DFT results

With HSE06, we obtain for a two-dimensional crystal of InBi2SbTe6 in Cm (2 layers) (remark: doubtful) an electron affinity χ of 4.4 eV.
Calculations on a neutral vacant Se site (Va_Se) (site 3 of 3) in W2Se3Te in P-1 (24-atom cell, from the pure elements) with LDA (remark: doubtful: it includes the strain energy of another functional's geometry) yield a ΔEf of 3.7 eV.
In experiments on the (001) surface of Cu (Fm-3m), the work function is 4.6 eV (single crystal, (001) face). Calculations on a (001) slab of Cu (copper) in Fm-3m (14.3 Å film) with r2SCAN yield a work function φ of 4.6 eV.
Calculations on Sn2PbSi in P21/m with r2SCAN yield a unit-cell parameter a of 7.863 Å, a b of 4.468 Å, a c-axis lattice parameter of 7.874 Å, a D_calc of 6.033 g/cm3, an average nearest-neighbor distance of 2.638 Å and a β angle of the conventional unit cell of 109.8 degrees.
With PBEsol, we obtain for Cr substituting for Mo in wolframite-type MnMoO4 in P2/c (1 in 4) a net spin magnetisation per cell of 1.923 μ_B and a maximum local spin moment of 2.503 μ_B.
Calculations on a substitutional Ge impurity at the C site (Ge_C) (site 1 of 4) in TiTa5C6 in Cmmm (16.7% Ge) with PBE yield a density of electronic states g(E) within roughly 0.4 eV on either side of the Fermi level of 0.325 states/eV per atom.
Calculations on a (110) slab of vacancy-ordered double perovskite cesium hexachlorostannate (7.3 Å film) with PBEsol yield an electron affinity χ of 4.3 eV.
With LDA, we obtain for Bi2Na2Se3S in Imm2 an enthalpy of formation of -0.7 eV atom⁻¹.
With PBE, we obtain for a (010) slab of Ge3Si2C in Cm (7.2 Å film) an E_vac − E_VBM of 4.9 eV.
With r2SCAN, we obtain for a neutral vacant Hf site (Va_Hf) (14-fold site) in ZnHf3N in Cmcm (30-atom cell) a density of electronic states g(E) within roughly 0.4 eV on either side of the Fermi level of 0.563 states/eV per atom.
When Mn2V2O7 (C2/m) is measured, a = 6.71, b = 8.726, c = 4.97 Å (on the paper's own axes) and the density is 3.8 g/cm³ (thortveitite type, X-ray). Calculations on Mn2V2O7 (manganese pyrovanadate) in C2/m with PBEsol yield a unit-cell parameter a of 6.241 Å, a b of 8.633 Å, a c-axis lattice parameter of 5.009 Å, a D_calc of 4.065 g/cm3, an average nearest-neighbor distance of 1.795 Å and a β angle of the conventional unit cell of 101.4 degrees.
With HSE06@PBE, we obtain for a (10-10) slab of GaInS3 in R32 (5.5 Å film) an electron affinity χ of 4.1 eV.
Calculations on the (010) surface of Fe2CoPt in Immm (6.4 Å film) with r2SCAN yield a net spin moment of 2.1 μ_B/atom.
Calculations on the (110) surface of rock-salt MgSe in Fm-3m (11.7 Å film) with HSE06 yield an electron affinity χ of 3.5 eV.
With PBEsol, we obtain for HfTi3N4 in C2/m a unit-cell parameter a of 10.03 Å, a b of 3.035 Å, a c-axis lattice parameter of 5.270 Å and a β angle of the conventional unit cell of 99.91 degrees.
With SevenNet-0 (machine-learned potential), we obtain for a substitutional Se impurity at the Cl site (Se_Cl) in LaCl3 (lanthanum chloride) in P-3 (1 in 18) a ΔE_sub of 2.4 eV.